Calculated properties

rhombohedral Ca2CuAl3 (R-3m) was studied in DFT-PBEsol, where its calculated band gap equals 0.00 eV. MgZr2Rh (P4mm) (at 6 GPa) was studied in MS0, where its calculated band gap equals 0.00 eV. Within hybrid DFT (HSE06), Ta2O5 (Cmmm) (-1% biaxial strain in the (001) plane) is found to have a calculated band gap of 3.65 eV. In experiments on unstrained Ta2O5 (phase not stated), the band gap is 4.0 eV (approximate). orthorhombic TiNb (Imma) was studied in hybrid DFT (HSE06), where its calculated band gap equals 0.00 eV. tetragonal MgPtPd2 (P4/mmm) ((001)-plane biaxial strain: +2%, cell clamped out of plane) was studied in DFT (LDA), where its calculated band gap equals 0.00 eV. tetragonal K2HgSnSe4 (I-42m) (ε_biax = -1.5% in the (001) plane) was studied in r2SCANh, where its calculated band gap equals 2.49 eV. When unstrained K2HgSnSe4 (tetragonal) is measured, the band gap is 2.01 eV. triclinic W8NbMo (P-1) (ε_biax = -4.5% in the (001) plane) was studied in hybrid DFT (HSE06), where its calculated band gap equals 0.00 eV. Within hybrid DFT (HSE06), monoclinic Sr2ThLi2Se5 (C2/m) is found to have a calculated band gap of 2.04 eV. rhombohedral cesium hexafluoroaurate (R-3m) (ε_biax = -1% in the (0001) plane) was studied in hybrid DFT (HSE06), where its calculated band gap equals 4.74 eV. Pb2TiSiO6 (P4/mmm) was studied in PBEsol+U, where its calculated band gap equals 1.28 eV. Within SOGGA, monoclinic Hf2ZrS6 (Cm) (+1% strain applied along the [100] axis) is found to have a calculated band gap of 0.70 eV. VReSb4 (Cm) was studied in hybrid DFT (HSE06), where its calculated band gap equals 0.00 eV. BiSbAs2 (R3m) (-0.5% uniaxial strain along [1-100]) was studied in HSE06+D3(BJ), where its calculated band gap equals 0.00 eV. Within hybrid DFT (HSE06), orthorhombic IST (Immm) (at 2 gigapascals) is found to have a calculated band gap of 0.00 eV. orthorhombic KRbMg2Ag2Te4 (C222) was studied in DD-RSH-CAM, where its calculated band gap equals 2.78 eV. Mg2CdO3 (P-6m2) (on the lattice of Mg2ZnO3) was studied in hybrid DFT (HSE06), where its calculated band gap equals 2.69 eV. tetragonal Si7C (I-42m) was studied in DFT (LDA), where its calculated band gap equals 0.31 eV. Within HISS, monoclinic NiTe5 (P2/m) is found to have a calculated band gap of 0.00 eV. CaZrO3 (R-3c) was studied in WC, where its calculated band gap equals 3.88 eV. trigonal GeSn2S2Se4 (P3m1) was studied in r2SCAN+rVV10, where its calculated band gap equals 0.25 eV. Nb2O5 (Pmmn) was studied in optB88-vdW, where its calculated band gap equals 2.19 eV. In experiments on Nb2O5 (amorphous), the band gap is 3.4 eV. Within evGW0@PBEsol, Sn4AsIBr4 (Cm) is found to have a calculated band gap of 1.03 eV. Within HISS, rhombohedral ordered GaP0.6Sb0.4 (R3m) is found to have a calculated band gap of 0.79 eV. Within hybrid DFT (HSE06), hexagonal ScMoSnN (P63mc) is found to have a calculated band gap of 0.00 eV. Within PBE0, Sr4ZnCdBi4 (Cm) (+1.2% biaxial strain in the (001) plane) is found to have a calculated band gap of 0.86 eV. calcium ferrite-type strontium indate (-1.2% strain applied along the [001] axis) was studied in hybrid DFT (HSE06), where its calculated band gap equals 3.50 eV. Experimentally, unstrained SrIn2O4 (orthorhombic, Pnma) has a band gap of 3.67 eV (powder, diffuse reflectance). MnP-type vanadium monosulfide was studied in DFT (LDA), where its calculated band gap equals 0.00 eV. Within hybrid DFT (HSE06), Ba3SSe2 (P-3m1) (on the lattice of Pb3SSe2) is found to have a calculated band gap of 2.39 eV. Within TM, monoclinic AlBiO2 (C2/m) is found to have a calculated band gap of 0.00 eV. Within GAM, triclinic Sr4PtPd (P-1) is found to have a calculated band gap of 0.00 eV. monoclinic BaYAg4 (C2/m) was studied in hybrid DFT (HSE06), where its calculated band gap equals 0.00 eV. orthorhombic TiNbMo (Imma) was studied in r2SCAN+SOC, where its calculated band gap equals 0.00 eV.